Calculated properties

When MgZnAl4O8 (magnesium zinc aluminum oxide) [F-43m] is calculated with SevenNet-0 (machine-learned potential), the Voigt–Reuss–Hill shear modulus is 88.80 GPa, the E_Hill is 229.0 GPa, the single-crystal elastic constant C11 is 254.4 GPa, the single-crystal elastic constant C12 is 144.4 GPa, the single-crystal elastic constant C44 is 122.4 GPa and the Voigt-Reuss-Hill Poisson ratio ν_VRH is 0.289.
When antifluorite Li2Te [Fm-3m] (+2.25% uniaxial strain along [001]) is calculated with rSCAN (remark: without LO-TO splitting), the highest phonon wavenumber at q = 0 (without LO–TO splitting) is 299 cm-1.
We ran DFT (PBEsol) on Cd3F2Br4 [I4/mmm] (at 4.5 GPa) and found that its calculated minimum vertical band gap is 1.858 eV.
When Ca2Pb3Si3 (calcium lead silicide) [P-4m2] is calculated with DFT (PBEsol), the E_f is -0.07 eV atom⁻¹.
When BaTaO3 [P63/mmc] is calculated with DFT (PBEsol), the E_f is -2.88 eV atom⁻¹.
When InGa3N2As2 [Pm] (+0.5% uniaxial strain along [010]) is calculated with DFT (PBE), the electronic DOS in a window of about ±0.2 eV centered on the Fermi energy is 0.127 states/eV per atom, the total energy per atom referenced to zero strain is 0.144 meV atom⁻¹ and the uniaxial stress σ (positive in tension) is 0.487 GPa.
When L12 AuCu3 [Pm-3m] (-0.8% biaxial strain in the (001) plane) is calculated with DFT (PBE), the electronic DOS in a window of about ±0.2 eV centered on the Fermi energy is 0.294 states/eV per atom, the total energy per atom referenced to zero strain is 0.658 meV atom⁻¹ and the mean in-plane stress (negative in compression) is -1.058 GPa.
In the lab, unstrained SrC2 (I4/mmm) shows a volume of 19.09 Å³/atom (diffraction). We ran DFT (PBE) on tetragonal SrC2 [I4/mmm] (+3% uniaxial strain along [110]) and found that its average volume per atom is 19.7 Å3/atom.
When thallium bismuth telluride [R-3m] is calculated with PBE0@PBE, the calculated bandgap is 0.96 eV.
Experiment gives H2O (ice, P63/mmc) an optical gap of 7.4 eV (ultraviolet absorption edge). We ran HSE06@PBE on H2O [P42nm] and found that its calculated minimum vertical band gap is 7.730 eV.
In experiments on PbSnO3 (Fd-3m), the band gap is 2.8 eV (powder, UV-vis diffuse reflectance). We ran GW (G0W0@PBE) on cubic perovskite lead metastannate [Pm-3m] and found that its calculated minimum vertical band gap is 4.034 eV.
Experimentally, Ni (bcc, Im-3m) has a saturation moment per atom of 0.52 μB (film under 3.5 nm thick on GaAs(001)). When nickel [Im-3m] is calculated with r2SCAN meta-GGA, the magnetization M is 0.65 μ_B/atom.
We ran DFT (PBEsol) on ordered Sn0.25Si0.75O2 [Immm] (+1.5% biaxial strain in the (010) plane) and found that its minimum optical phonon frequency ω_min at the Γ point (imaginary modes negative) is -150.8 cm-1, its ε∞ (isotropic average) is 3.805 and its static refractive index n(0) averaged over directions is 1.951.
When Sn2GeSeTe2 [P-3m1] (+1.6% biaxial strain in the (0001) plane) is calculated with DFT (PBEsol), the average volume per atom is 27.9 Å3/atom.
We ran AM05 on LiInAsCl [R3m] and found that its calculated minimum vertical band gap is 0.937 eV.
We ran DFT-LDA on a sheet of Bi3SbTe6 (+0.5% biaxial strain in its plane) and found that its ionisation energy is 5.29 eV.